First-principles data

HSE gives CaTl2GeTe4 in No. 121 a calculated band gap of 0.71 eV. r²SCANh gives AlSbTe in No. 119 a calculated band gap of 2.50 eV. DD-r²SCANH gives merwinite (MgCa3Si2O8) a calculated band gap of 8.65 eV. r²SCAN+rVV10 predicts that KLuMnSe3 in Cmcm has a calculated band gap of 2.11 eV. r²SCAN predicts that Sn2CdNi5Li2 in No. 160 has a calculated band gap of 0.00 eV. DD-r²SCANH with spin-orbit coupling gives LuLiTe2 in No. 164 a calculated band gap of 1.58 eV. r²SCAN gives Nb3Ir in Pm-3n a calculated band gap of 0.00 eV. When it is measured, the band gap is 0 eV (a metal, no gap). r²SCAN+rVV10 gives Ge3As3Te2 in No. 166 a calculated band gap of 0.00 eV. HSE predicts that Cs2O in No. 58 has a calculated band gap of 2.37 eV. When Cs2O (R-3m) is measured, the band gap is 2.1 eV (n-type, approximate). r²SCAN gives Na3GaSnO5 in Pna21 a calculated band gap of 2.74 eV. HSE predicts that InCuRb2Cl6 in No. 164 has a calculated band gap of 2.86 eV. HSE gives SrCl2O8 in No. 12 a calculated band gap of 7.50 eV. r²SCAN+rVV10 gives LiCu2VSe4 in Pma2 a calculated band gap of 1.01 eV. HSE gives CdAsP in No. 91 a calculated band gap of 1.16 eV. HSE predicts that KZn2BO3Cl2 in No. 155 has a calculated band gap of 5.63 eV. In experiments on KZn2BO3Cl2 (R32), the optical gap is 6.39 eV (UV absorption). DD-r²SCANH with spin-orbit coupling predicts that Y(BH4)Br2 in Imm2 has a calculated band gap of 5.80 eV. r²SCAN0 predicts that TlBaScF6 in F-43m has a calculated band gap of 8.05 eV. r²SCAN+rVV10 gives Mg(OH)2·H2O in No. 7 a calculated band gap of 5.58 eV. HSE predicts that TiMgLi2O4 in No. 129 has a calculated band gap of 3.82 eV. r²SCAN+rVV10 gives PtHgSe2 in No. 12 a calculated band gap of 1.05 eV. r²SCAN+U predicts that CoBa2SbO6 in No. 225 (without spin polarization) has a calculated band gap of 0.78 eV. HSE predicts that NaCsTe in No. 194 has a calculated band gap of 2.67 eV. TASK gives AlLaBaO4 in No. 107 a calculated band gap of 4.05 eV. HSE predicts that BeLi6O4 in No. 137 has a calculated band gap of 7.15 eV.